At the DFT (PBE) level, a (1 0 0)-oriented surface of monoclinic gallium oxide (18.2 Å film) shows an electron affinity of 5.0 eV. In experiments on it, the electron affinity is 4 eV (single crystal, (100) face, photoemission spectroscopy).
According to DFT (r2SCAN), Sn2GeSiO8 (C2) has a lattice constant a of 7.059 Å, a lattice constant b of 7.083 Å and a lattice constant c of 7.587 Å.
At the DFT (PBEsol) level, the (10-11) surface of FePt2Ni2 (R-3m) (9.1 Å film) shows a density of states within about 0.2 eV of the Fermi level of 1.258 states/eV per atom, a spin polarisation near the Fermi level of -39.05 % and a largest spin moment on one atom of 2.781 μB.
According to DFT (PBE), a (0 0 1)-oriented surface of titanium niobium nitride Ti2NbN3 (#139) (12.9 Å film) has a calculated band gap of 0.0 eV.